DFT results

Task: estimate the PBE result for uranium diarsenide (P4/nmm, no. 129).
Answer: atomic volume 21.2 Å3/atom
When it is measured, the volume is 21.15 Å³/atom (diffraction).